Computed values

As measured, CSi (P63mc) has a band gap of 3.3 eV (2H). At the WC level, 2H-CSi shows a calculated band gap of 2.2 eV.
At the DFT-LDA level, GeSnO4 (space group Cmmm) (-1.5% uniaxial strain along [010]) shows a calculated band gap of 1.0 eV.
According to r2SCAN meta-GGA, CsCuNa2Te2 (space group P4mm, tetragonal) has a calculated band gap of 0.9 eV.
At the DFT (PBE) level, Ti2WMoSi4 (space group Pm) (+3% biaxial strain in the (001) plane) shows a calculated band gap of 0.0 eV.
At the optB88-vdW level, C4Nb2TaV (space group R3m, rhombohedral) (+1.5% uniaxial strain along [0001], other dimensions held) shows a calculated band gap of 0.0 eV.
At the PBE+D3(BJ) level, Mo3VS8 (space group Pmm2) (-0.5% biaxial strain in the (010) plane) shows a calculated band gap of 0.0 eV.
According to WC, As2HfLi5N (space group P4/mmm, tetragonal) has a calculated band gap of 0.0 eV.
According to PBE0@PBE, AgIn2LiS4 (space group I-4, tetragonal) has a calculated band gap of 3.0 eV.
At the DFT (PBE) level, ordered In0.125Al0.875N (space group P4/mmm, tetragonal) (+3% biaxial strain in the (001) plane) shows a calculated band gap of 2.4 eV.
According to HSE06@PBE, ordered Mg0.375Cd0.625S0.875Se0.125 (space group P3m1, trigonal) has a calculated band gap of 2.1 eV.
According to PBE0, Pb3S2Se3Sn2 (space group R3m, rhombohedral) (remark: doubtful: the step to a band edge, which was taken from another method's bands, may not hold here) has a calculated band gap of 0.6 eV.
At the DFT (PBEsol) level, Ge2NiPd (space group Pmn21, orthorhombic) shows a calculated band gap of 0.0 eV.
At the HSE03 level, Hf3N8Si3 (space group P-6, hexagonal) shows a calculated band gap of 3.3 eV.
According to rSCAN, ordered Na0.5Li0.5S (space group P63/mmc, hexagonal) has a calculated band gap of 1.6 eV.
Experimentally, Ge2Sb2Te5 (P-3m1) has an optical gap of 0.5 eV (hexagonal). According to HSE06@PBE, trigonal Ge2Sb2Te5 (remark: doubtful: the k-points may have missed a band edge, or a crossing of bands) has a calculated band gap of 0.5 eV.
According to DFT (PBEsol), CoNi2Si6 (space group Immm, orthorhombic) (-3% uniaxial strain along [100]) has a calculated band gap of 0.0 eV.
According to GW (G0W0@PBE), ordered CdSe0.5Te0.5 (space group P3m1, trigonal) has a calculated band gap of 0.7 eV.
In experiments on unstrained Nb2CS (P63/mmc), the band gap is 0 eV (a metal, no gap). According to DFT (PBE), Nb2CS (space group P63/mmc) (on the lattice of Zr2CS) has a calculated band gap of 0.0 eV.
Measurements on unstrained Ga2Y (C32, P6/mmm) find a band gap of 0 eV (a metal, no gap). At the DFT (PBEsol) level, Ga2Y (space group P6/mmm, hexagonal) (+3% uniaxial strain along [0001], other dimensions held) shows a calculated band gap of 0.0 eV.
At the DFT (PBEsol) level, CuHfSeTe (space group R3m, rhombohedral) (at 8 GPa) shows a calculated band gap of 0.0 eV.
At the HSE06@PBE level, ordered Cd0.5Hg0.5S (space group Cm, monoclinic) (+1% uniaxial strain along [100], other dimensions held) shows a calculated band gap of 1.1 eV.
Experimentally, InAs0.50Sb0.50 (alloy, zinc blende, F-43m) has a band gap of 0.11 eV (film, 5 K, magneto-infrared transmission). At the r2SCAN meta-GGA level, In2AsSb (space group P-4m2) (-0.75% biaxial strain in the (100) plane) shows a calculated band gap of 0.0 eV.
According to rev-vdW-DF2, ordered MoS0.25Se1.75 (space group P3m1, trigonal) (+2% biaxial strain in the (0001) plane) has a calculated band gap of 0.3 eV.
At the DFT-LDA level, GeN4Si2 (space group Cc, monoclinic) (+1.6% uniaxial strain along [100]) shows a calculated band gap of 3.2 eV.
According to revPBE, NaLaZr2O6 (space group Amm2) has a calculated band gap of 3.5 eV.
According to HSEsol, a nanosheet of Al3GaIn2S9 (on the lattice of In2GaSb3S9) has a calculated band gap of 2.9 eV.
According to DFT-LDA, ordered In1.5Al0.5O3 (space group R3, rhombohedral) has a calculated band gap of 1.5 eV.
At the DFT (PBE) level, HfZrO4 (space group Pc) (-2% biaxial strain in the (100) plane) shows a calculated band gap of 4.0 eV.
At the DFT (PBEsol) level, O8RhSr4Ta (space group C2/m, monoclinic) (+6.75% shear strain between [100] and [010]) (remark: doubtful: the gap is so narrow that the bands may be crossed or inverted) shows a calculated band gap of 0.1 eV.
According to DFT (PBEsol), BaGa2O6Zr (space group R32, rhombohedral) has a calculated band gap of 2.6 eV.
According to HSE06 hybrid DFT, Cd3SSe5Zn3 (space group P3m1, trigonal) has a calculated band gap of 1.7 eV.
Experimentally, unstrained B2W (P63/mmc) has a band gap of 0 eV (metallic, no gap). According to DFT (PBEsol), hP12-B2W (-2.4% biaxial strain in the (10-10) plane) has a calculated band gap of 0.0 eV.